DFT results

[r2SCAN+rVV10] monoclinic F₈Ge₂Np (C2/m): volume per atom = 14.4 Å^3/atom
[r2SCAN+U] monoclinic CrMgO₇P₂ (C2): volume per atom = 11.0 Å^3/atom
[r²SCAN] orthorhombic Ag₄Y₂Zn₃ (Fmmm): volume per atom = 18.6 Å^3/atom
[r²SCAN] tetragonal Ni₃PdSi₄Y₂ (P-4m2): volume per atom = 15.2 Å^3/atom
[r²SCAN] orthorhombic AuCa₄Pt₃ (Pmm2): volume per atom = 23.3 Å^3/atom
[r²SCAN] tetragonal B₁₃CoLu₄ (P4/mnc): volume per atom = 9.7 Å^3/atom; vs lab value: volume 10.61 Å³/atom (diffraction)
[r²SCAN] orthorhombic Ag₃F₈Ru (C222): volume per atom = 18.1 Å^3/atom
[r2SCAN+rVV10] monoclinic C₅H₂Br₂S₃ (P2₁/c): volume per atom = 17.3 Å^3/atom; vs lab value: volume 17.59 Å³/atom (120 K, diffraction)
[r2SCAN+rVV10] C4H11AuBIN2 (P-1): volume per atom = 11.4 Å^3/atom; vs lab value: volume 11.97 Å³/atom (120 K, diffraction)
[r2SCAN+rVV10] triclinic La₂O₇Pb₄ (P-1): volume per atom = 19.4 Å^3/atom; vs lab value: volume 19.57 Å³/atom (293 K, diffraction)
[r2SCAN+rVV10] monoclinic AgBiBr₆Tl₂ (P2₁/c): volume per atom = 31.8 Å^3/atom
[r²SCAN] orthorhombic AlF₅Na₂ (Cmcm): volume per atom = 13.5 Å^3/atom
[r²SCAN] cubic Al₂Ba (Fd-3m): volume per atom = 25.6 Å^3/atom
[r2SCAN+U] tetragonal Ag₂F₆Mn (P4₂/mnm): volume per atom = 14.6 Å^3/atom
[r2SCAN+rVV10] tetragonal Cs₂Lu₂SSb₂ (I4/mmm): volume per atom = 35.8 Å^3/atom
[r²SCAN] MgNbCo2 (Fm-3m): volume per atom = 13.9 Å^3/atom